{"formula": "β-Si3N4", "sg": "P63/m", "case": "started as P63", "xc": "GGA-PBEsol", "remark": "without LO-TO splitting", "top optical phonon [cm-1]": 1041, "measured": "highest zone-centre phonon = 1047 cm⁻¹ (Raman)"}
{"formula": "hcp Ir", "sg": "P63/mmc", "case": "-2% biaxial strain in the (0001) plane", "xc": "SevenNet-0 (machine-learned potential)", "remark": "without LO-TO splitting", "top optical phonon [cm-1]": 102}
{"formula": "nickeline (NiAs)", "sg": "P63/mmc", "case": "at 5 GPa", "xc": "GGA-PBE", "remark": "without LO-TO splitting", "top optical phonon [cm-1]": 296}
{"formula": "KAuBr2", "sg": "P-3m1, trigonal", "xc": "PET-MAD-S 1.6 (machine-learned potential)", "remark": "without LO-TO splitting", "top optical phonon [cm-1]": 147}
{"formula": "NbGa3", "sg": "I4/mmm, tetragonal", "xc": "r²SCAN", "remark": "without LO-TO splitting", "top optical phonon [cm-1]": 249}
{"formula": "Mg3Zn5Te8", "sg": "Pm", "xc": "PET-MAD-S 1.6 (machine-learned potential)", "remark": "without LO-TO splitting", "top optical phonon [cm-1]": 286}
{"formula": "In6MoO12", "sg": "R-3, rhombohedral", "xc": "PET-OMAD-S (machine-learned potential)", "remark": "without LO-TO splitting", "top optical phonon [cm-1]": 764}
{"formula": "Li2MgC2O6", "sg": "R-3", "xc": "MACE-MPA-0 (machine-learned potential)", "remark": "without LO-TO splitting", "top optical phonon [cm-1]": 1380}
{"formula": "lead silicofluoride (PbSiF6)", "sg": "R-3, rhombohedral", "xc": "SevenNet-0 (machine-learned potential)", "remark": "without LO-TO splitting", "top optical phonon [cm-1]": 640}
{"formula": "sinoite (disilicon dinitride oxide)", "case": "+1% [001] uniaxial strain, lateral dimensions fixed", "xc": "GGA-PBE", "remark": "without LO-TO splitting", "top optical phonon [cm-1]": 1040}
{"formula": "gallium monotelluride (GaTe)", "case": "two-dimensional (2D) nanosheet", "xc": "r²SCAN", "remark": "without LO-TO splitting", "top optical phonon [cm-1]": 290}
{"formula": "2H-tungsten(IV) selenide", "case": "+1% [11-20] uniaxial strain", "xc": "PBE+D3(BJ)", "remark": "without LO-TO splitting", "top optical phonon [cm-1]": 304, "measured": "unstrained WSe2 (P63/mmc): highest zone-centre phonon = 310 cm⁻¹ (resonant Raman scattering)"}
{"formula": "SiSn", "sg": "P63mc, hexagonal", "xc": "WC", "remark": "without LO-TO splitting", "top optical phonon [cm-1]": 344}
{"formula": "rhombohedral Al4C3", "sg": "R-3m", "xc": "CHGNet 0.3.0 (machine-learned potential)", "remark": "without LO-TO splitting", "top optical phonon [cm-1]": 693, "measured": "highest zone-centre phonon = 864 cm⁻¹ (the highest of six Raman-active modes, at room temperature, by Raman spectroscopy, on a powder)"}
{"formula": "CoPtAgAl", "sg": "F-43m", "case": "on the lattice of RuPtAgAl", "xc": "PET-OMat-S (machine-learned potential)", "remark": "without LO-TO splitting", "top optical phonon [cm-1]": 210}
{"formula": "LiBiO3", "sg": "R-3c", "xc": "SevenNet-0 (machine-learned potential)", "remark": "without LO-TO splitting", "top optical phonon [cm-1]": 573}
{"formula": "AsAlN2", "sg": "P3m1", "xc": "GGA-PBEsol", "remark": "without LO-TO splitting", "top optical phonon [cm-1]": 843}
{"formula": "AlGaAs2", "sg": "P-4m2", "case": "on the lattice of AlGaP2", "xc": "PBEsol+D3", "remark": "without LO-TO splitting", "top optical phonon [cm-1]": 419}
{"formula": "CuPt-type InAlP2", "xc": "GGA-PBE", "remark": "without LO-TO splitting", "top optical phonon [cm-1]": 408}
{"formula": "Ba2BiTaO6", "sg": "I4/m, tetragonal", "case": "+2.4% [001] uniaxial strain", "xc": "r²SCAN", "remark": "without LO-TO splitting", "top optical phonon [cm-1]": 764}
{"formula": "niobium hemicarbide (Nb2C)", "sg": "P-3m1, trigonal", "case": "(0001) plane strained biaxially by +2.4%, remaining dimensions unchanged", "xc": "GGA-PBE", "remark": "without LO-TO splitting", "top optical phonon [cm-1]": 566}
{"formula": "AgInAsCl", "sg": "P3m1, trigonal", "case": "(0001) plane strained biaxially by +2%, remaining dimensions unchanged", "xc": "r²SCAN", "remark": "without LO-TO splitting", "top optical phonon [cm-1]": 222}
{"formula": "Al5As2Sb3", "sg": "I-4m2", "case": "+0.5% biaxial strain in the (001) plane", "xc": "PBE+D3(BJ)", "remark": "without LO-TO splitting", "top optical phonon [cm-1]": 358}
{"formula": "ZrSnO4", "sg": "Cmmm, orthorhombic", "case": "-3% (010) biaxial strain", "xc": "GGA-PBE", "remark": "without LO-TO splitting", "top optical phonon [cm-1]": 796}
{"formula": "W3MoS7Se", "sg": "P3m1, trigonal", "xc": "PBE+D3(BJ)", "remark": "without LO-TO splitting", "top optical phonon [cm-1]": 464}
{"formula": "Ba2CuWSe6", "sg": "I4/m, tetragonal", "xc": "PET-OMat-S (machine-learned potential)", "remark": "without LO-TO splitting", "top optical phonon [cm-1]": 220}
{"formula": "matlockite-type yttrium oxide chloride", "case": "shear strain of +1.12% between the [001] and [100] directions", "xc": "DFT-LDA", "remark": "without LO-TO splitting", "top optical phonon [cm-1]": 536}
{"formula": "In3GaP4", "sg": "P-4m2, tetragonal", "case": "+0.8% (001) biaxial strain", "xc": "GGA-PBE", "remark": "without LO-TO splitting", "top optical phonon [cm-1]": 328}
{"formula": "Mg3Hg2ZnSe6", "sg": "P3m1, trigonal", "xc": "GGA-PBE", "remark": "without LO-TO splitting", "top optical phonon [cm-1]": 304}
{"formula": "CSi5N8", "sg": "R-3m, rhombohedral", "xc": "MACE-MPA-0 (machine-learned potential)", "remark": "without LO-TO splitting", "top optical phonon [cm-1]": 934}
{"formula": "niobium(III) nitride (NbN)", "sg": "Fm-3m, cubic", "case": "under 1.5 GPa pressure", "xc": "GGA-PBEsol", "remark": "without LO-TO splitting", "top optical phonon [cm-1]": 414}
{"formula": "KTlCl2", "sg": "P-3m1, trigonal", "xc": "GGA-PBEsol", "remark": "without LO-TO splitting", "top optical phonon [cm-1]": 158}